{"compound": "Fe3GaTe2", "space_group": "P63/mmc, no. 194", "method": "r2SCAN", "formation energy per atom [eV per atom]": -0.10}
{"compound": "Pb2CdBr6", "space_group": "P-3", "method": "optB86b-vdW", "theoretical density [g/cm3]": 5.81, "energy relative to competing phases [meV atom⁻¹]": 24}
{"compound": "Mn2SbO6", "space_group": "P42/mnm, no. 136", "method": "r²SCAN+U", "formation energy per atom [eV per atom]": -1.82}
{"compound": "GaOSe", "space_group": "P21, no. 4", "method": "r²SCAN+rVV10", "net magnetic moment μ [Bohr magnetons per atom]": 0.00}
{"compound": "LaCuS2", "space_group": "P21/c, no. 14", "method": "an optimally tuned hybrid (PBE-based, with a spin-orbit correction)", "calculated energy difference ΔEg between the smallest direct and fundamental band gaps using the optimally tuned (OT) hybrid [eV]": 0.00}
{"compound": "Mn2FeF6", "space_group": "C2/m, no. 12", "system": "transition: Curie", "method": "r²SCAN+U fit to orders", "MFA Curie temperature from a fit to different magnetic orderings [K]": 94, "Curie-Weiss temperature from energy mapping [K]": -91, "magnon band width W_mag (fit to spin configurations) [meV]": 18, "Dsw (energy-mapping method) [meV Å²]": 58}
{"compound": "K2Ag2ZrTe4", "space_group": "C222, no. 21", "method": "HSE06", "calculated direct gap Eg^dir [eV]": 2.04, "theoretical density [g/cm3]": 4.77, "energy relative to competing phases [meV atom⁻¹]": 1}
{"compound": "Hf2MnFe3", "space_group": "P63/mmc", "method": "r2SCAN", "average volume per atom [Å3/atom]": 14.7}
{"compound": "NaZn2AlS4", "space_group": "I-4", "method": "r2SCAN", "formation energy per atom [eV per atom]": -1.13}
{"compound": "Fe2PdPt", "space_group": "P4/mmm, no. 123", "method": "r2SCAN", "theoretical density [g/cm3]": 12.43, "energy relative to competing phases [meV atom⁻¹]": 1, "atomization energy per atom [eV per atom]": 5.02, "density of states at the Fermi level [per eV per atom]": 0.61}
{"compound": "BaIn2Se4", "space_group": "I422, no. 97", "method": "HSE06", "calculated direct gap Eg^dir [eV]": 2.85, "lab value": "BaIn2Se4 (Fddd): band gap 2.62 eV (single crystal, 11 K, optical energy gap)"}
{"compound": "BaReO3Cl3", "space_group": "P21, no. 4", "method": "r²SCAN+rVV10", "energy relative to competing phases [meV atom⁻¹]": 32, "atomization energy per atom [eV per atom]": 4.87}
{"compound": "Cd(OH)Cl", "space_group": "P63mc", "method": "r²SCAN+D4", "formation energy per atom [eV per atom]": -1.32, "lab value": "formation enthalpy -498 kJ/mol (powder, 298 K, observed value from the National Bureau of Standards thermochemical tables)"}
{"compound": "Mg2CrO4Br2", "space_group": "Amm2, no. 38", "method": "PBE", "formation energy per atom [eV per atom]": -1.90}
{"compound": "Ba7BrClF12", "space_group": "P-6, no. 174", "method": "G0W0@r²SCAN", "smallest vertical quasi-particle gap at the G₀W₀ level with an r²SCAN reference [eV]": 8.99, "offset of the smallest direct gap above the band gap in G0W0 starting from r2SCAN [eV]": 0.00}
{"compound": "RbVWCl6", "space_group": "P3m1", "method": "r²SCAN+U", "average volume per atom [Å3/atom]": 30.0}